Computed values

Compound & Symmetry & System & expt. & Method & Remark & Result \\
\hline
MoW2S6 & - & sheet & - & LDA+SOC & - & valence band maximum below the vacuum level 5.86 eV \\
CrNbN₂ & R3̄m & at 15 GPa & - & GGA-PBEsol & - & volume change -4.462 % \\
InBiS₂ & P6̄m2 & at 6 GPa & - & GGA-PBE & - & volume per atom 25.7 Å^3/atom \\
Sc4AlN5 & R-3m & +1.2% uniaxial strain along [0001] & - & PET-MAD-S 1.6 (machine-learned potential) & - & strain-induced change in total energy 2.090 meV atom⁻¹; σ (uniaxial, tension positive) 5.219 GPa \\
KAg₂AsO₄ & I4̄2m & +3% [110] uniaxial strain & - & GGA-PBE & - & average transverse strain -1.347 % \\
W₂Ta₃ & Fmmm & -3% [100] uniaxial strain & - & r²SCAN & - & a-axis length 3.128 Å; unit cell dimension b 4.675 Å; c-axis lattice parameter 23.15 Å; theoretical density 17.86 g/cc; average distance from each atom to its closest neighbor 2.741 Å; shortest W–neighbor distance in the first coordination shell 2.679 Å \\
TaW₂Nb & F4̄3m & fixed TaW₂Mo cell & - & r²SCAN & - & DOS near EF (about ±0.2 eV) 0.646 states/eV per atom; mean Fermi speed 7.232 10⁵ m/s \\
Ti₂NbN₃ & Immm & - & - & WC & - & DOS near EF (about ±0.2 eV) 0.439 states/eV per atom \\
TiSi & Cmmm & - & - & r²SCAN & without LO-TO splitting & top zone-centre optical mode 368 cm⁻¹ \\
Ge₃C & P6₃mc & (0001) in-plane biaxial strain of +2.25%, no out-of-plane cell relaxation & - & optB88-vdW & - & theoretical bandgap 0.00 eV \\
Sc2Ga & P63/mmc & - & - & PET-MAD-S 1.6 (machine-learned potential) & - & lowest zone-center optical phonon frequency (negative if imaginary) 114.3 cm⁻¹ \\
TaWS₄ & P6̄m2 & - & - & GGA-PBE & doubtful: it includes the strain energy of another functional's geometry & heat of formation -0.91 eV atom⁻¹ \\
GeSi5N8 & R-3m & -2% biaxial strain in the (0001) plane & - & PET-OMat-S (machine-learned potential) & - & volume per atom 8.4 Å^3/atom \\
WMoS3Se & P3m1 & -0.75% biaxial strain in the (0001) plane & - & PET-OMAD-S+D3(BJ) (machine-learned potential) & - & strain-induced change in total energy 1.862 meV atom⁻¹; mean in-plane stress σ∥ (positive = tensile) -2.335 GPa \\
SiGe₃O₈ & C2 & -2.4% equibiaxial strain in (010) & - & GGA-PBEsol & - & hole effective mass (harmonic mean over directions) 2.507 m_e; strain-induced change in total energy 2.897 meV atom⁻¹; mean in-plane stress σ∥ (positive = tensile) -1.027 GPa \\
frankdicksonite (BaF₂) & - & +0.8% [111] uniaxial strain & unstrained BaF2 (fluorite, Fm-3m): highest zone-centre phonon = 240.9 cm⁻¹ (single crystal, 300 K, Raman spectroscopy) & GGA-PBE & without LO-TO splitting & top zone-centre optical mode 230 cm⁻¹ \\
Ga₂PAs & P3m1 & - & - & GFN1-xTB (tight binding) & - & volume per atom 23.2 Å^3/atom \\
Ta3Sn & Pm-3n & - & volume = 18.36 Å³/atom (diffraction) & vdW-DF-C09 & - & volume per atom 18.4 Å^3/atom \\
Pt3NiGe2Si2 & Pm & -4.5% biaxial strain in the (001) plane & - & r²SCAN & - & DOS near EF (about ±0.2 eV) 0.314 states/eV per atom \\
Zr₃TiSi₄ & Pm & -3% [010] uniaxial strain & - & r²SCAN & - & d_max from Si to its first coordination shell 2.992 Å; average transverse strain 0.903 % \\
PtNiSi₂ & Pm & - & - & GGA-PBEsol & - & volume per atom 13.4 Å^3/atom \\
TaNbAsP & Pmm2 & -0.8% [010] uniaxial strain & - & r²SCAN & doubtful & DOS near EF (about ±0.2 eV) 0.129 states/eV per atom \\
NaZnP & P4/nmm & -1.5% [001] uniaxial strain & - & GGA-PBEsol & - & strain-induced change in total energy 1.122 meV atom⁻¹; σ (uniaxial, tension positive) -1.139 GPa \\
W₄S₃Se₅ & Cm & +0.75% equibiaxial strain in (100) & - & PBE+D3(BJ) & - & volume per atom 19.1 Å^3/atom \\
YbMn₂SbBi & P3m1 & -0.8% [0001] uniaxial strain & - & GGA-PBEsol & doubtful & DOS near EF (about ±0.2 eV) 0.251 states/eV per atom \\
Ga₅P₃As₂ & R3m & -1.5% [11̄00] uniaxial strain & - & PET-OMat-S (machine-learned potential) & - & strain-induced change in total energy 1.714 meV atom⁻¹; σ (uniaxial, tension positive) -1.691 GPa \\
InGa₇Se₄S₄ & Cm & +1% [010] uniaxial strain & - & HSE06@PBE & - & theoretical bandgap 1.74 eV \\
AgLiTa₂O₆ & Cmmm & - & - & LDA & - & theoretical lowest direct bandgap 1.566 eV \\
SrCaPI & P4/mmm & - & - & GGA-PBEsol & - & single-crystal elastic constant C33 125.8 GPa; single-crystal elastic constant C44 15.61 GPa \\
CdPtCl₆ & R3̄ & - & - & GGA-PBE & - & bulk modulus B 37 GPa \\
Al2AsP & P3m1 & - & - & LDA (VWN) & - & theoretical bandgap 1.61 eV \\
LaGaO₃ & Imma & (010) in-plane biaxial strain of -2.4%, no out-of-plane cell relaxation & - & GGA-PBEsol & - & average distance from each atom to its closest neighbor 2.019 Å; shortest Ga–neighbor distance in the first coordination shell 1.924 Å; d_max from Ga to its first coordination shell 1.974 Å \\